DFT results

zinc-blende BeTe, under 4 GPa
functional: LAK
cell volume per atom: 22.0 Å3/atom

BMg3Pb [#221]
functional: GGA-PBEsol
electronic density of states near the Fermi level (within about 0.2 eV): 0.509 states/eV per atom

NbRu2Al [P4/mmm]
functional: SevenNet-0 (machine-learned potential)
elastic stiffness coefficient c44: 49.86 GPa
isotropic Poisson ratio (VRH): 0.397
vL (polycrystal): 5.741 km/s
aggregate shear-wave velocity VS: 2.372 km/s
Debye temperature from elastic wave velocities: 325.9 K

C2SiTi [#160]
functional: r2SCANh
computed direct band gap: 2.204 eV

ZrTiN [Pmn21]
functional: AM05+SOC
computed energy band gap: 0.00 eV

L1₁-ordered CuPt, +3% biaxial strain parallel to (0001)
functional: r²SCAN
ρ0λ along c: 18.87 10⁻¹⁶ Ω m²
strain energy per atom: 25.74 meV per atom
average in-plane normal stress (+ tensile, − compressive): 9.602 GPa

Y-Mg compound YMg [#166]
functional: GGA-PBEsol
Debye temperature from elastic wave velocities: 274.1 K

LiBiSe2 (lithium bismuth selenide) [#166]
functional: PET-OMAD-S (machine-learned potential)
remark: without LO-TO splitting
maximum zone-center phonon frequency (no LO-TO splitting): 235 cm⁻¹

FeSi-type RuSi
functional: PET-OMAD-S (machine-learned potential)
vL (polycrystal): 6.232 km/s
aggregate shear-wave velocity VS: 3.303 km/s
Debye temperature from elastic wave velocities: 468.9 K

TiSb2 [I4/mcm]
functional: WC
remark: doubtful
electronic density of states near the Fermi level (within about 0.2 eV): 0.268 states/eV per atom

B2GaInN4 [#82]
functional: mBJ
hole conductivity effective mass (directional harmonic mean): 1.226 m_e

AlB2-type B2Zr [#191]
functional: PET-OMAD-S (machine-learned potential)
elastic stiffness coefficient c44: 222.7 GPa
maximum phonon frequency at Γ (simulation cell): 741.0 cm⁻¹
isotropic Poisson ratio (VRH): 0.151
vL (polycrystal): 8.885 km/s
aggregate shear-wave velocity VS: 5.698 km/s
Debye temperature from elastic wave velocities: 862.6 K
observed: C44 248 GPa (hexagonal), Poisson's ratio 0.11 (polycrystal), Debye temperature 585 K (calorimetric, low temperature, acoustic modes only convention, low-temperature heat capacity)